Calculations on boron monosulfide (BS) in P6₃/mmc, no. 194 with BEEF-vdW yield a DOS within ~0.2 eV of EF of 0.183 states/eV per atom, an average Fermi velocity of 10.45 10⁵ m/s and an energy difference ΔE with respect to the R3̄m phase of 1393 meV per atom.

Calculations on TiIr in P4/mmm (+1.6% uniaxial strain along [110]) with DFT-HSE06 yield a cell volume per atom of 14.8 Å^3/atom. Experiment gives unstrained TiIr (P4/mmm) a volume of 15.21 Å³/atom (diffraction).